Simulation summary

Formula  Space group  System  Method  Remark  Result  experimental value
ZnPbO$_{2}$  P4mm, no. 99  -  LDA  -  volume 15.6 Å³/atom  -
ZrSi$_{5}$N$_{8}$  I$\bar{4}$, no. 82  -  PBE  doubtful: the cell is unstable against strain in DFT  elastic constant C11 220.3 GPa; elastic constant C12 289.9 GPa; elastic constant C13 173.8 GPa; elastic constant C33 254.2 GPa; elastic constant C44 112.4 GPa  -
Al$_{2}$PBi  R$\bar{3}$m, no. 166  -  PBEsol  -  lowest optical phonon at the zone centre (negative if imaginary) 84.06 cm⁻¹  -
BiInSb$_{4}$Se$_{6}$Te$_{3}$  -  nanosheet, strained +4.8% along both in-plane axes  PBEsol  -  hole mass (harmonic mean over directions) 0.909 m_e; energy relative to the unstrained cell 28.91 meV/atom; mean in-plane stress, positive in tension 2.742 N/m  -
SnPbAg  Fmmm, no. 69  -  r2SCAN  -  density of states within about 0.2 eV of the Fermi level 0.383 states/eV per atom  -
Bi$_{3}$TeSe$_{2}$  P$\bar{3}$m1, no. 164  biaxially strained by +1.5% in the (0001) plane  PET-OMat-S+D3(BJ) (machine-learned potential)  -  volume 31.0 Å³/atom  -
WSnS4  P3m1  on the lattice of WSnSe4  LDA  -  calculated band gap 0.00 eV  -
InMnBr3  R3m  -  PBEsol  not the ground state  volume 29.1 Å³/atom  -
tetragonal BiOCl  -  +1% axial strain in the [001] direction  MACE-MPA-0+D3(BJ) (machine-learned potential)  -  volume 18.7 Å³/atom  unstrained BiOCl (P4/nmm): volume = 18.52 Å³/atom (diffraction)
Bi-V  -  -  PET-MAD-S 1.6 (machine-learned potential)  doubtful  energy relative to the Pmma structure 164.4 meV/atom  -
4H-Ge  -  -  Tersoff (force field)  -  volume 22.6 Å³/atom  Ge (Fd-3m): volume = 22.63 Å³/atom (diffraction)
ordered AlP$_{0.25}$As$_{0.75}$  R3m, no. 160  biaxially strained by +3% in the (0001) plane  PET-MAD-S 1.6 (machine-learned potential)  -  volume 23.4 Å³/atom  -
ordered V$_{3}$Sn$_{0.5}$Ge$_{0.5}$  Pm$\bar{3}$, no. 200  biaxially strained by -3% in the (001) plane  SevenNet-0 (machine-learned potential)  -  volume 14.0 Å³/atom  -
In$_{2}$NSb  P3m1, no. 156  -  LDA  without LO-TO splitting  highest zone-center phonon frequency 473 cm-1  -
ZrCu  R$\bar{3}$m, no. 166  -  PBEsol  -  calculated band gap 0.00 eV  -
CdZn2Sb2  P-3m1  -  r2SCAN  -  density of states within about 0.2 eV of the Fermi level 0.226 states/eV per atom  -
CuCNS  P6$_{3}$mc, no. 186  -  GW (G0W0@PBE)  -  calculated band gap 3.15 eV  band gap = 3.6 eV
ordered GaTe$_{0.5}$Se$_{0.5}$  Fmmm, no. 69  biaxially strained by -0.5% in the (001) plane  PET-OMAD-S (machine-learned potential)  -  volume 24.2 Å³/atom  -
MnBi  P63/mmc  +2.4% biaxial strain in the (0001) plane  rVV10  doubtful  energy relative to the unstrained cell 7.857 meV/atom  -
Al$_{2}$P$_{3}$  C2/m, no. 12  -  PBE  -  density of states within about 0.2 eV of the Fermi level 0.166 states/eV per atom  -
NiNaO$_{2}$  P2$_{1}$/c, no. 14  -  PBEsol  -  volume 9.8 Å³/atom  NiNaO2 (C2/m): volume = 9.98 Å³/atom (diffraction)
Zr$_{2}$LaNaO$_{6}$  Cmmm, no. 65  -  PBE  without LO-TO splitting  highest zone-center phonon frequency 749 cm-1  -
Al$_{3}$Ga$_{3}$N$_{4}$Sb$_{2}$  P3m1, no. 156  P = 4 GPa  rev-vdW-DF2  -  change in volume -5.070 %  -
Al$_{3}$GaB$_{2}$N$_{6}$  P3m1, no. 156  P = 4 GPa  PBEsol  -  change in volume -1.757 %  -
InYN$_{2}$  P4/mmm, no. 123  -  PET-MAD-S 1.6 (machine-learned potential)  -  lowest optical phonon at the zone centre (negative if imaginary) 121.3 cm⁻¹  -
ordered Cd$_{0.5}$Hg$_{0.5}$Te  P3m1, no. 156  +0.5% axial strain in the [11$\bar{2}$0] direction  PBE+D3(BJ)  -  calculated band gap 0.00 eV  -
Pt$_{3}$TeSe$_{5}$  P3m1, no. 156  biaxially strained by +4.5% in the (0001) plane  PBE+D3(BJ)  -  strain normal to the (0001) plane -5.478 %  -
NbKSe$_{3}$  R3m, no. 160  -  SevenNet-l3i5+D3(BJ) (machine-learned potential)  without LO-TO splitting  highest zone-center phonon frequency 263 cm-1  -
HgCdAsF  P$\bar{6}$m2, no. 187  -  PBE+D3(BJ)  -  density of states within about 0.2 eV of the Fermi level 0.161 states/eV per atom; mean Fermi velocity 5.867 10⁵ m/s  -
Ni$_{2}$FeMnP$_{2}$  Pmn2$_{1}$, no. 31  -2% axial strain in the [100] direction  PBE  -  net magnetic moment 0.54 μB/atom  -
InB3N3P  P3m1  -  SevenNet-0 (machine-learned potential)  doubtful: it includes the strain energy of another functional's geometry  formation energy 0.25 eV/atom  -
Sn$_{2}$PbBaO$_{6}$  P4/mmm, no. 123  P = 15 GPa  HSE06@PBE  -  calculated band gap 3.76 eV  -